Simulation summary

compound	space group	case	functional	remark	result	measured
ZnYSbO	R-3m, No. 166	-	DFT (r2SCAN)	-	computed band gap 0.00 eV	-
TiHfC	Fmmm, No. 69	-	PET-OMat-S (machine-learned potential)	-	formation energy per atom -0.25 eV per atom	-
SnGaK	P63/mmc, No. 194	-	PET-MAD-S 1.6+D3(BJ) (machine-learned potential)	-	softest optical mode frequency at q = 0 (negative if unstable) 36.92 cm-1	-
FeSi	Pm-3m	-	HSE12	-	average DOS within approximately ±0.4 eV of the Fermi level 0.045 states/eV per atom	-
CaHg2Zn2Se5	I-4m2	-	GW (G0W0@r2SCAN)	-	computed lowest direct band-gap energy E_dir 1.371 eV	-
AlMo2Ti3	P4/mmm, No. 123	-	PET-OMat-S (machine-learned potential)	-	softest optical mode frequency at q = 0 (negative if unstable) 64.81 cm-1	-
NaRbS	P4/nmm, No. 129	+1% [001] uniaxial strain	GW (G0W0@PBE)	-	computed band gap 4.06 eV	-
Zr2HfO6	P-31m, No. 162	-	AM05+U	doubtful	electron effective mass m* 1.09 mₑ	-
Sn2CuIn	P4/mmm	-	SCAN	-	formation energy per atom 0.29 eV per atom	-
BiCaS3	C2/m, No. 12	-	DFT-PBEsol	-	computed lowest direct band-gap energy E_dir 1.584 eV	-
Pt2MoW	P4/mmm, No. 123	in the unit cell of WMoRh2	HSE03	-	computed band gap 0.00 eV	-
RhZr3Si3Ge2	P-62m, No. 189	-	hybrid DFT (HSE06)	doubtful	average DOS within approximately ±0.2 eV of the Fermi level 0.369 states/eV per atom	-
GaTlAg2SSe3	P1, No. 1	-	DFT (LDA)	-	formation energy per atom -0.31 eV per atom	-
HgZnTe2	P-4m2	-	DFT (r2SCAN)	without LO-TO splitting	ω_max(Γ) 178 cm-1	-
Zr5HfN2	C2, No. 5	-	HSE12s	-	computed band gap 0.00 eV	-
α-elemental boron	R-3m, No. 166	-0.75% [11-20] uniaxial strain	PET-OMAD-S (machine-learned potential)	-	atomic volume 7.1 Å³ per atom	unstrained B (R-3m): volume = 7.32 Å³/atom (diffraction)
Sc3Sb	Pm-3n, No. 223	-	AM05	-	atomic volume 22.0 Å³ per atom	-
AlZr2Sc	I4/mmm, No. 139	-	r2SCAN+SOC	-	formation energy per atom -0.28 eV per atom	-
Sb3GaN2As2	Amm2, No. 38	-	r2SCAN+rVV10	-	average DOS within approximately ±0.2 eV of the Fermi level 0.141 states/eV per atom	-
AlInCu2Se4	I-4, No. 82	-	DFT-PBEsol	-	bulk modulus B0 67 GPa	-
Ti3Sn	Pm-3m	+1% uniaxial strain along [111], other dimensions held	rSCAN	-	average DOS within approximately ±0.2 eV of the Fermi level 1.245 states/eV per atom	-
AlCuCoHf	Pmm2, No. 25	-	PET-OMat-S (machine-learned potential)	without LO-TO splitting	ω_max(Γ) 334 cm-1	-
Zn5S4Te	P3m1	-3% uniaxial strain along [1-100]	PET-OMAD-S (machine-learned potential)	-	softest optical mode frequency at q = 0 (negative if unstable) 21.11 cm-1	-
CaSrS2O8	R-3, No. 148	-	HSE06+BSE	-	Eb (lowest direct exciton) 1.041 eV; refractive index at λ = 589 nm from the Bethe–Salpeter equation 1.707	-